{"formula": "triclinic tetrathiafulvalene (C6H4S4)", "case": "at 1.5 GPa", "xc": "HSE06+D3", "lattice parameter a [Å]": 7.609, "unit cell dimension b [Å]": 8.215, "cell length c [Å]": 12.42, "volumetric mass density [g cm⁻³]": 1.825, "average distance from each atom to its closest neighbor [Å]": 1.302, "minimum first-shell distance around S [Å]": 1.724, "observed": "C6H4S4 (P-1): a = 8.31, b = 12.78, c = 7.958 Å (100 K, X-ray diffraction, on the paper's own axes)"}
{"formula": "beta-mercury sulfide", "sg": "F-43m, #216", "case": "-1.2% uniaxial strain along [111]", "xc": "r²SCAN", "lattice parameter a [Å]": 5.930, "volumetric mass density [g cm⁻³]": 7.412, "average distance from each atom to its closest neighbor [Å]": 2.567, "minimum first-shell distance around S [Å]": 2.567, "longest center-to-vertex distance in the S coordination polyhedron [Å]": 2.571, "average transverse strain [%]": 0.389, "observed": "unstrained HgS (zinc blende, F-43m): a = 5.86 Å; unstrained HgS (β (black), F-43m): density 7.73 g/cm³ (powder)"}
{"formula": "kyanite (Al2SiO5)", "sg": "P-1, #2", "case": "+1% biaxial strain in the (001) plane", "xc": "r²SCAN", "lattice parameter a [Å]": 5.624, "unit cell dimension b [Å]": 7.194, "cell length c [Å]": 7.815, "volumetric mass density [g cm⁻³]": 3.619, "average distance from each atom to its closest neighbor [Å]": 1.718, "observed": "Al2SiO5 (P-1): a = 7.126, b = 7.852, c = 5.572 Å (single crystal, single-crystal X-ray diffraction, on the paper's own axes); unstrained Al2SiO5 (kyanite, P-1): density 3.6 g/cm³"}
{"formula": "Li3SbS3", "sg": "R-3", "case": "+2% biaxial strain in the (0001) plane", "xc": "r²SCAN", "lattice parameter a [Å]": 7.252, "volumetric mass density [g cm⁻³]": 2.656}
{"formula": "Mo5Ge3", "sg": "I4/mcm, #140", "case": "+0.75% uniaxial strain along [001]", "xc": "r²SCAN", "lattice parameter a [Å]": 9.829, "cell length c [Å]": 4.996, "volumetric mass density [g cm⁻³]": 9.601, "average distance from each atom to its closest neighbor [Å]": 2.559, "minimum first-shell distance around Ge [Å]": 2.498, "longest center-to-vertex distance in the Ge coordination polyhedron [Å]": 2.836, "observed": "unstrained Mo5Ge3 (W5Si3 type, I4/mcm): a = 9.837, c = 4.973 Å"}
{"formula": "PbGeSi", "sg": "P-3m1, #164", "xc": "r²SCAN", "lattice parameter a [Å]": 3.791, "cell length c [Å]": 12.87, "volumetric mass density [g cm⁻³]": 6.385, "average distance from each atom to its closest neighbor [Å]": 2.506, "minimum first-shell distance around Pb [Å]": 2.810, "longest center-to-vertex distance in the Pb coordination polyhedron [Å]": 2.810}
{"formula": "SnPt3Te8", "sg": "P-3m1, #164", "case": "-1% biaxial strain in the (0001) plane", "xc": "r2SCAN+D3(BJ)", "lattice parameter a [Å]": 4.028, "cell length c [Å]": 22.15, "volumetric mass density [g cm⁻³]": 9.203, "average distance from each atom to its closest neighbor [Å]": 2.760, "minimum first-shell distance around Te [Å]": 2.685, "longest center-to-vertex distance in the Te coordination polyhedron [Å]": 3.480}
{"formula": "Sr2Ti2Sb2OF2", "sg": "I4/mmm, #139", "xc": "r²SCAN", "lattice parameter a [Å]": 4.099, "cell length c [Å]": 21.07, "volumetric mass density [g cm⁻³]": 5.335, "average distance from each atom to its closest neighbor [Å]": 2.424, "observed": "a = 4.109 Å"}
{"formula": "Ta2Pt2AlIn", "sg": "P-4m2, #115", "xc": "HSE", "lattice parameter a [Å]": 4.322, "cell length c [Å]": 6.128, "volumetric mass density [g cm⁻³]": 12.97, "average distance from each atom to its closest neighbor [Å]": 2.635}
{"formula": "MnFe2", "sg": "Cmcm, #63", "xc": "GGA-PBEsol", "lattice parameter a [Å]": 2.440, "unit cell dimension b [Å]": 12.68, "cell length c [Å]": 3.861, "volumetric mass density [g cm⁻³]": 9.261, "average distance from each atom to its closest neighbor [Å]": 2.387}
{"formula": "BeZrIrAl", "sg": "F-43m, #216", "xc": "r²SCAN", "lattice parameter a [Å]": 6.203, "volumetric mass density [g cm⁻³]": 8.891, "average distance from each atom to its closest neighbor [Å]": 2.686}
{"formula": "SrIr3Ga2", "sg": "P6/mmm, #191", "xc": "r²SCAN", "lattice parameter a [Å]": 5.612, "cell length c [Å]": 3.906, "volumetric mass density [g cm⁻³]": 12.53, "average distance from each atom to its closest neighbor [Å]": 2.655}
{"formula": "GeIBr2", "sg": "C2/m, #12", "case": "at 3 GPa", "xc": "HSE06+D3", "lattice parameter a [Å]": 6.633, "unit cell dimension b [Å]": 11.04, "cell length c [Å]": 7.426, "volumetric mass density [g cm⁻³]": 4.672, "average distance from each atom to its closest neighbor [Å]": 2.328, "minimum first-shell distance around Ge [Å]": 2.281}
{"formula": "Co2Ag3Cu2", "sg": "C2/m, #12", "xc": "GGA-PBEsol", "lattice parameter a [Å]": 8.443, "unit cell dimension b [Å]": 3.839, "cell length c [Å]": 5.882, "volumetric mass density [g cm⁻³]": 9.981, "average distance from each atom to its closest neighbor [Å]": 2.461, "cell angle beta (conventional cell) [degrees]": 97.13}
{"formula": "Cs4Mg2Cd2Sb3As", "sg": "Fmm2, #42", "case": "at 0.5 GPa", "xc": "r²SCAN", "lattice parameter a [Å]": 9.657, "unit cell dimension b [Å]": 9.700, "cell length c [Å]": 17.79, "volumetric mass density [g cm⁻³]": 4.964, "average distance from each atom to its closest neighbor [Å]": 3.144, "minimum first-shell distance around Sb [Å]": 2.926}
{"formula": "AgP3O8", "sg": "C2/m, #12", "xc": "r²SCAN", "lattice parameter a [Å]": 7.587, "unit cell dimension b [Å]": 4.847, "cell length c [Å]": 7.715, "volumetric mass density [g cm⁻³]": 3.854, "average distance from each atom to its closest neighbor [Å]": 1.590, "cell angle beta (conventional cell) [degrees]": 93.09}
{"formula": "PdAuIn", "sg": "I4mm, #107", "xc": "r²SCAN", "lattice parameter a [Å]": 3.470, "cell length c [Å]": 8.831, "volumetric mass density [g cm⁻³]": 13.06, "average distance from each atom to its closest neighbor [Å]": 2.839, "minimum first-shell distance around Au [Å]": 2.884, "longest center-to-vertex distance in the Au coordination polyhedron [Å]": 2.899}
{"formula": "Au4InSb3", "sg": "Cmmm", "case": "+1.5% biaxial strain in the (010) plane", "xc": "r²SCAN", "lattice parameter a [Å]": 8.189, "unit cell dimension b [Å]": 11.27, "cell length c [Å]": 4.083, "volumetric mass density [g cm⁻³]": 11.18, "average distance from each atom to its closest neighbor [Å]": 2.816, "minimum first-shell distance around Au [Å]": 2.815}
{"formula": "Co8Pt3", "sg": "C2/m", "xc": "GGA-PBEsol", "lattice parameter a [Å]": 8.077, "unit cell dimension b [Å]": 3.606, "cell length c [Å]": 9.258, "volumetric mass density [g cm⁻³]": 13.51, "average distance from each atom to its closest neighbor [Å]": 2.525, "cell angle beta (conventional cell) [degrees]": 105.6}
{"formula": "Ti3VC2P2", "sg": "P3m1, #156", "xc": "r²SCAN", "lattice parameter a [Å]": 3.154, "cell length c [Å]": 11.29, "volumetric mass density [g cm⁻³]": 4.790, "average distance from each atom to its closest neighbor [Å]": 2.222}
{"formula": "Co8Al", "sg": "I4/mmm, #139", "case": "spins alternating (001) planes", "xc": "GGA-PBEsol", "lattice parameter a [Å]": 7.304, "cell length c [Å]": 3.442, "volumetric mass density [g cm⁻³]": 9.013, "average distance from each atom to its closest neighbor [Å]": 2.378}
{"formula": "SrHOF", "sg": "P63mc, #186", "xc": "HSE", "lattice parameter a [Å]": 4.068, "cell length c [Å]": 7.671, "volumetric mass density [g cm⁻³]": 3.734, "average distance from each atom to its closest neighbor [Å]": 1.727, "minimum first-shell distance around Sr [Å]": 2.466, "longest center-to-vertex distance in the Sr coordination polyhedron [Å]": 3.166}
{"formula": "Y3InS6", "sg": "Cmc21, #36", "case": "-2.25% uniaxial strain along [100]", "xc": "HSE", "lattice parameter a [Å]": 10.44, "unit cell dimension b [Å]": 13.44, "cell length c [Å]": 6.608, "volumetric mass density [g cm⁻³]": 4.110, "average distance from each atom to its closest neighbor [Å]": 2.568, "minimum first-shell distance around S [Å]": 2.422}
{"formula": "Zn3V2O8", "sg": "R-3m", "case": "-1% biaxial strain in the (0001) plane", "xc": "HSE", "lattice parameter a [Å]": 5.957, "cell length c [Å]": 13.97, "volumetric mass density [g cm⁻³]": 4.942, "average distance from each atom to its closest neighbor [Å]": 1.783, "minimum first-shell distance around Zn [Å]": 2.038, "longest center-to-vertex distance in the Zn coordination polyhedron [Å]": 2.141, "observed": "unstrained Zn3V2O8 (Cmce): density 5000 kg/m³"}
{"formula": "thallium antimony telluride", "sg": "R-3m, #166", "xc": "r²SCAN", "lattice parameter a [Å]": 4.467, "cell length c [Å]": 23.74, "volumetric mass density [g cm⁻³]": 7.060, "average distance from each atom to its closest neighbor [Å]": 3.178, "minimum first-shell distance around Te [Å]": 3.100, "longest center-to-vertex distance in the Te coordination polyhedron [Å]": 3.413, "observed": "a = 4.425, c = 23.302 Å (CsCl2I type), density 7.34 g/cm³ (X-ray density)"}
{"formula": "Ni3Au2AgBi2", "sg": "Amm2, #38", "xc": "r²SCAN", "lattice parameter a [Å]": 4.123, "unit cell dimension b [Å]": 6.605, "cell length c [Å]": 10.56, "volumetric mass density [g cm⁻³]": 12.66, "average distance from each atom to its closest neighbor [Å]": 2.686}
{"formula": "C4H4O2", "sg": "P21, #4", "case": "at 1 GPa", "xc": "HSE06+D3", "lattice parameter a [Å]": 3.695, "unit cell dimension b [Å]": 6.926, "cell length c [Å]": 7.552, "volumetric mass density [g cm⁻³]": 1.477, "average distance from each atom to its closest neighbor [Å]": 1.124, "minimum first-shell distance around O [Å]": 1.011, "observed": "C4H4O2 (P21): a = 7.887, b = 7.121, c = 3.937 Å (single crystal, single-crystal X-ray diffraction, on the paper's own axes)"}
{"formula": "Ag6AsPO8", "sg": "R3, #146", "xc": "r²SCAN", "lattice parameter a [Å]": 8.593, "cell length c [Å]": 10.57, "volumetric mass density [g cm⁻³]": 6.495, "average distance from each atom to its closest neighbor [Å]": 1.859, "minimum first-shell distance around Ag [Å]": 2.230, "longest center-to-vertex distance in the Ag coordination polyhedron [Å]": 2.515}
{"formula": "G-phase MnAl12", "xc": "r²SCAN", "lattice parameter a [Å]": 7.406, "volumetric mass density [g cm⁻³]": 3.096, "average distance from each atom to its closest neighbor [Å]": 2.641, "minimum first-shell distance around Mn [Å]": 2.641, "longest center-to-vertex distance in the Mn coordination polyhedron [Å]": 2.641, "observed": "a = 7.5 Å (1/0 cubic approximant)"}
{"formula": "Pt5Pd3", "sg": "R-3m, #166", "xc": "GGA-PBEsol", "lattice parameter a [Å]": 5.505, "cell length c [Å]": 13.53, "volumetric mass density [g cm⁻³]": 18.17, "average distance from each atom to its closest neighbor [Å]": 2.752}
{"formula": "Mn8Co10NiPd", "sg": "I4/mmm", "case": "-1.2% biaxial strain in the (001) plane", "xc": "GGA-PBEsol", "lattice parameter a [Å]": 3.905, "cell length c [Å]": 29.00, "volumetric mass density [g cm⁻³]": 8.968, "average distance from each atom to its closest neighbor [Å]": 2.408, "minimum first-shell distance around Ni [Å]": 2.544, "longest center-to-vertex distance in the Ni coordination polyhedron [Å]": 2.957}
{"formula": "WCo2Ni", "sg": "I4/mmm", "case": "at 5 GPa", "xc": "GGA-PBEsol", "lattice parameter a [Å]": 4.089, "cell length c [Å]": 5.378, "volumetric mass density [g cm⁻³]": 13.31, "average distance from each atom to its closest neighbor [Å]": 2.447, "⟨dNN⟩ (Ni site, 14-fold coordination) [Å]": 2.608}